With rVV10, we obtain for Hf3S5Se (Cm) (remark: without LO-TO splitting) a top zone-centre optical mode of 317 cm^-1.

With PBEsol, we obtain for Si (Ia-3) (+3% uniaxial strain along [001]) (remark: doubtful: differences from other cells or methods may come from unequal k-meshes, smearings or other settings; without LO-TO splitting) a top zone-centre optical mode of 452 cm^-1. When unstrained Si (diamond, Fd-3m) is measured, the highest zone-centre phonon is 15.56 THz (Raman spectroscopy).

Calculations on BaCa4Cd (P4/mmm) with PBEsol (remark: without LO-TO splitting) yield a top zone-centre optical mode of 172 cm^-1.

Calculations on zinc blende HgSe (F-43m) (biaxial ε∥ = +1%, (110) plane) with BEEF-vdW (remark: without LO-TO splitting) yield a top zone-centre optical mode of 103 cm^-1. In the lab, unstrained HgSe (F-43m) shows a highest zone-centre phonon of 133 cm⁻¹ (90 K, Raman scattering).

With HSE06, we obtain for PtNi5 (P-6m2) (biaxial ε∥ = -0.75%, (0001) plane) (remark: doubtful: the run may have ended in a false, metastable or unconverged electronic or spin state; without LO-TO splitting) a top zone-centre optical mode of 355 cm^-1.

With r²SCAN, we obtain for Ge3Si5 (R3m) (uniaxial [0001] strain of -1.6%) (remark: without LO-TO splitting) a top zone-centre optical mode of 499 cm^-1.

Calculations on Zn4Pd2GaAl (P-6m2) with PBEsol (remark: without LO-TO splitting) yield a top zone-centre optical mode of 341 cm^-1.

Calculations on CsAgPtF6 (P312) with PET-MAD-S 1.6+D3(BJ) (machine-learned potential) (remark: without LO-TO splitting) yield a top zone-centre optical mode of 589 cm^-1.

With LDA, we obtain for Al3As2Sb (P3m1) (remark: without LO-TO splitting) a top zone-centre optical mode of 373 cm^-1.

Calculations on AgScO2 (R-3m) with PBEsol (remark: without LO-TO splitting) yield a top zone-centre optical mode of 562 cm^-1.

Calculations on MgScPt (I4mm) (on the lattice of MgScNi) with r²SCAN (remark: without LO-TO splitting) yield a top zone-centre optical mode of 314 cm^-1.

With PET-OMat-S (machine-learned potential), we obtain for Cd3Sc3Bi3SeS2 (Cm) (remark: without LO-TO splitting) a top zone-centre optical mode of 320 cm^-1.

Calculations on Hf2ZnN (P63/mmc) (pressure: 3 GPa) with HSE06 (remark: without LO-TO splitting) yield a top zone-centre optical mode of 570 cm^-1.

Calculations on Sn3Se4Te2 (P3m1) (pressure: 1 GPa) with r2SCAN+D3(BJ) (remark: without LO-TO splitting) yield a top zone-centre optical mode of 244 cm^-1.

Calculations on B3N2P (I-4m2) (+4.5% uniaxial strain along [100]) with GFN1-xTB (tight binding) (remark: without LO-TO splitting) yield a top zone-centre optical mode of 962 cm^-1.

With PBEsol, we obtain for AgInSTe (I212121) (remark: without LO-TO splitting) a top zone-centre optical mode of 281 cm^-1.

With PBEsol, we obtain for ZrCuSiAs-type LaZnAsO (remark: without LO-TO splitting) a top zone-centre optical mode of 426 cm^-1.

With r²SCAN, we obtain for monoclinic BaCO3 (remark: without LO-TO splitting) a top zone-centre optical mode of 1442 cm^-1. As measured, BaCO3 (Pnma) has a highest zone-centre phonon of 1520 cm⁻¹ (unpolarised Raman).

Calculations on In2Ga3NAs4 (R3m) with PET-MAD-S 1.6 (machine-learned potential) (remark: without LO-TO splitting) yield a top zone-centre optical mode of 581 cm^-1.

Calculations on TaNb2Pt3 (P4/mmm) with PBEsol (remark: without LO-TO splitting) yield a top zone-centre optical mode of 224 cm^-1.

With HSEsol, we obtain for SnCo3Ge2 (P6/mmm) (remark: without LO-TO splitting) a top zone-centre optical mode of 349 cm^-1.

With r2SCAN+D3(BJ), we obtain for 1T-VSe2 ((0001) biaxial strain, ε∥ = +1.6%, ε⊥ = 0) (remark: without LO-TO splitting) a top zone-centre optical mode of 301 cm^-1.

Calculations on Cu3Ge (Pm-3m) with PBEsol (remark: without LO-TO splitting) yield a top zone-centre optical mode of 223 cm^-1.

With r²SCAN, we obtain for VSb2 (I4/mcm) (biaxial ε∥ = -1%, (110) plane) (remark: without LO-TO splitting) a top zone-centre optical mode of 252 cm^-1.